First-principles data

## V₃AlC₂ [#194]
r²SCAN results
average DOS within approximately ±0.4 eV of the Fermi level: 0.478 states/eV per atom

## Ag5InAsO6 [P312]
GGA-PBEsol results
ΔE_f: -0.71 eV/atom

## α-Ta5Si3 [I4/mcm], started as I4/mcm
r²SCAN results
remark: doubtful: it includes the strain energy of another functional's geometry
relative energy E_rel (reference: Fmmm structure): 2.98 meV/atom

## ordered Zn₀.₅Cd₀.₅Ge₀.₅Si₀.₅O₃ [#146], uniaxially strained by +3% along [0001]
HSE06@PBE results
calculated direct band gap: 4.217 eV

## Ga₂AlSb₃ [#186]
PET-OMAD-S (machine-learned potential) results
V/N: 28.7 Å³ per atom

## Cd₃Ga₂O₆ [#160]
GGA-PBEsol results
V/N: 13.1 Å³ per atom

## Ru₃Cu₂NiAl₆ [#65], uniaxial ε_[010] = -3.6%, ε_⊥ = 0
PET-MAD-S 1.6 (machine-learned potential) results
ΔE vs. the undeformed cell: 18.72 meV/atom
applied uniaxial stress (σ > 0 for tension): -13.56 GPa

## Pb2HfTiO6 [Fm-3m]
MACE-MPA-0 (machine-learned potential) results
remark: without LO-TO splitting
ω_max(Γ): 787 1/cm

## Co [Im-3m]
r²SCAN results
V/N: 11.0 Å³ per atom
experiment: Co (Fm-3m): volume = 11.13 Å³/atom (diffraction)

## Pt₃Fe [#123]
revPBE results
average DOS within approximately ±0.4 eV of the Fermi level: 0.941 states/eV per atom
largest atomic spin magnetic moment: 3.273 μB
experiment: Pt3Fe (Cu3Au type, Pm-3m): ordered moment = 3.3 μB (for Fe, 0 K, saturation moment)

## CaS [F-43m]
revPBE+D3(BJ) results
average electronic part of the relative permittivity: 3.580
isotropically averaged refractive index n(λ → ∞): 1.892
optical birefringence (extraordinary minus ordinary): 0.000

## ScSbSeTe₂ [#8]
PET-MAD-S 1.6+D3(BJ) (machine-learned potential) results
V/N: 28.9 Å³ per atom

## ZrHf3O8 [Cmmm]
GGA-PBEsol results
θ_D from elastic constants: 498.2 K

## Ni₃Al₄ [#166], shear strain of +2.25% between the [0001] and [11̄00] directions
GGA-PBEsol results
calculated electronic band gap: 0.00 eV

## YAg₂InH₈ [#82]
PET-MAD-S 1.6 (machine-learned potential) results
ΔE_f: 0.08 eV/atom

## Hf₂V [#164]
GGA-PBE results
mass density: 11.39 g/cm3
average nearest-neighbour interatomic distance: 2.810 Å
a-axis length: 3.150 Å
unit-cell edge length c: 13.84 Å
avg. NN distance at the V site (12 neighbors): 2.906 Å

## NbReS₂Se₂ [#187]
rev-vdW-DF2 results
V/N: 19.8 Å³ per atom

## Zr5Te2Se2 [C2/m], +2% biaxial strain in the (100) plane
LDA results
V/N: 22.8 Å³ per atom

## Ga₅AlP₅As [#8], (001) plane strained biaxially by +1%
LDA results
longest Al–neighbour distance in the first coordination sphere: 2.506 Å
ε_⊥ (normal to the (001) plane): -0.701 %

## SnSi₅C₆ [#156], (0001) plane strained biaxially by -1.6%
GGA-PBE results
a-axis length: 3.125 Å
unit-cell edge length c: 15.74 Å
mass density: 4.131 g/cm3
average nearest-neighbour interatomic distance: 1.901 Å
min. Si–1NN distance: 1.850 Å
longest Si–neighbour distance in the first coordination sphere: 1.913 Å

## LaLuTaNbO8 [P2], +2% biaxial strain in the (010) plane, other dimensions held
r²SCAN results
reciprocal of the direction-averaged inverse hole effective mass: 2.143 m_e
ΔE vs. the undeformed cell: 11.94 meV/atom
average of the two in-plane principal stresses (tension taken as positive): 7.658 GPa

## PdCoSi4 [P4/mmm], +2.25% biaxial strain in the (001) plane, other dimensions held
GGA-PBEsol results
average nearest-neighbour interatomic distance: 2.373 Å
min. Co–1NN distance: 2.346 Å
longest Co–neighbour distance in the first coordination sphere: 2.346 Å

## ordered Sn₀.₁₂₅Ge₀.₈₇₅ [#160], (0001) plane strained biaxially by +1.5%
GGA-PBE results
V/N: 26.8 Å³ per atom

## Ti₃NbSe₈ [#221], under an applied pressure of 4.5 GPa
GGA-PBEsol results
remark: doubtful
average DOS within approximately ±0.4 eV of the Fermi level: 0.899 states/eV per atom
spin polarization ratio near the Fermi energy: 55.51 %
largest atomic spin magnetic moment: 0.862 μB